Calculated properties

r²SCAN predicts that monoclinic Ba2 Ge2 N1 Ru2 (C2/m, #12) has a resistivity–mean free path product along the worst axis of 66.9 ×10⁻¹⁶ Ω m².
r²SCAN shifted to the HSE06 gap gives cubic Cr1 Cs1 H6 Rb2 (Fm3̄m, #225) a direct optical absorption onset E_onset at 10 μm⁻¹ of 5.64 eV, a 589 nm absorption coefficient due to k-conserving transitions of 0.00 per μm and an ideal PCE at 0.5 μm absorber thickness (direct transitions only) of 0.0 %.
r²SCAN+rVV10 predicts that La4YTe5 (I4/mmm) has a ⟨ε_2^inter⟩ (800–2500 nm) of 6.0.
r²SCAN predicts that tetragonal Ba1 Co1 Fe1 P2 (I4̄m2, #119) has a logarithmic derivative of the magnetic moment with respect to volume of 3.15 and a hydrostatic bulk modulus of 67.6 GPa.
r²SCAN+U predicts that monoclinic Mn1 O5 P1 (C2/c, #15) has a bulk elastic modulus of 87 GPa.
r²SCAN+rVV10 gives monoclinic C₁₅H₁₈Cl₂O (C2, #5) a calculated bandgap of 4.26 eV.
r²SCAN predicts that monoclinic F47 La6 Zr8 (C2, #5) has an avg. Bader vol. (La) of 18.5 Å^3, an avg. Bader vol. (Zr) of 11.8 Å^3 and an avg. Bader vol. (F) of 15.7 Å^3.
r²SCAN predicts that rhombohedral Cr3 Ga2 Mo3 (R32, #155) has a G-modulus of 112 GPa, a Young's modulus of elasticity of 274 GPa, a ν of 0.22, a density of 8.75 g cm⁻³, a hydrostatic bulk modulus of 164 GPa and a universal elastic anisotropy (A_U) of 0.12.
r²SCAN gives orthorhombic Fe6 Ho1 Sn6 (Immm, #71) a formation energy per atom of -0.08 eV atom⁻¹.
r²SCAN predicts that tetragonal Au2 In1 Ni2 (P4/mbm, #127) has a ħω_p (intraband, unscreened) of 3.99 eV, a minimum Drude plasma frequency over polarization directions of 3.81 eV, a lowest plasmon excitation energy of 10.86 eV, a plasmonic figure of merit −ε′/ε″ at 633 nm of 0.15, a solar absorptance α_s (opaque) of 41 % and a daylight transmission at 10 nm thickness of 25 %.
r²SCAN predicts that rhombohedral Ag1 F6 Fr1 (R3̄m, #166) has a principal EFG component V_zz at the Fr site of -5.33 ×10²¹ V/m², an EFG asymmetry parameter η at the Fr site of 0.00, a principal EFG component V_zz at the Ag site of 0.45 ×10²¹ V/m², an EFG asymmetry parameter η at the Ag site of 0.00, a principal EFG component V_zz at the F site of 30.3 ×10²¹ V/m² and an EFG asymmetry parameter η at the F site of 0.04.
r²SCAN gives rhombohedral Al9 Ni3 Y1 (R32, #155) an avg. Bader vol. (Y) of 15.3 Å^3, an avg. Bader vol. (Ni) of 29.5 Å^3 and an avg. Bader vol. (Al) of 11.1 Å^3.
r²SCAN gives hexagonal Au1 C2 Sb1 Zr4 (P6̄m2, #187) an avg. Bader vol. (Zr) of 13.7 Å^3, an avg. Bader vol. (Au) of 27.0 Å^3, an avg. Bader vol. (C) of 15.1 Å^3 and an avg. Bader vol. (Sb) of 28.2 Å^3.
r²SCAN+U+rVV10 gives triclinic I6 Rb1 Ti1 Tl2 (P1, #1) a magnitude of m_s(Ti) with SOC of 0.97 μ_B and a total spin magnetic moment with spin-orbit coupling of 1.00 μB per formula unit.
r²SCAN gives Ca3Si4 (Immm) an elastic stiffness constant C44 of 34.2 GPa, an elastic stiffness constant C55 of 36.6 GPa and an elastic stiffness constant C66 of 50.0 GPa.
r²SCAN predicts that hexagonal Fe1 Zn15 (P6̄m2, #187) has a formation energy per atom of 0.01 eV atom⁻¹.
HSE06 predicts that monoclinic As1 Co1 O4 (C2/m, #12) has a calculated bandgap of 4.22 eV.
r²SCAN predicts that Ba2Nb5O9 (P4/mmm) has an orbital-resolved DOS at E_F for Ba 5d (eV⁻¹ per Ba atom) of 0.020, an orbital-resolved DOS at E_F for Nb 4d (eV⁻¹ per Nb atom) of 0.39 and an orbital-resolved DOS at E_F for O 2p (eV⁻¹ per O atom) of 0.028.
r²SCAN+rVV10 gives triclinic Al2 Mg1 Se2 Te2 (P1, #1) an average electron effective mass of 0.45 m_0.
r²SCAN gives monoclinic Bi1 Co1 Hf3 (P2₁/m, #11) a bare plasma frequency ω_pl of 2.54 eV, a r.m.s. Fermi speed of 2.85 ×10⁵ m/s, a ρλ of 22.5 ×10⁻¹⁶ Ω m², a minimum plasma frequency of 1.83 eV, an ω_p,max of 3.17 eV and a ρλ product along the best axis of 14.3 ×10⁻¹⁶ Ω m².
r²SCAN gives hexagonal ordered Hf₀.₅Zr₀.₅As (P6₃mc, #186) (remark: metallic, and in good metals electrons carry most of the heat) a K/μ of 1.82, a longitudinal acoustic velocity of 5.11 km s⁻¹, a shear wave velocity of 2.88 km s⁻¹, a mean acoustic wave velocity of 3.21 km s⁻¹, a Θ_D of 351 K and a minimum lattice thermal conductivity κ_min of 0.82 W m⁻¹ K⁻¹.
r²SCAN gives monoclinic Cu1 S2 Y1 (P2₁/c, #14) an average volume per atom of 18.6 Å3/atom. When Cu1 S2 Y1 (Pnma) is measured, the volume is 21.06 Å³/atom (diffraction).
r²SCAN predicts that monoclinic Bi2 Li3 Pu1 S6 (C2/m, #12) has a magnitude of m_s(Pu) with SOC of 4.55 μ_B.
r²SCAN+rVV10 gives BaPtSb (P63/mmc) a resistivity–mean free path product along the worst axis of 96.2 ×10⁻¹⁶ Ω m².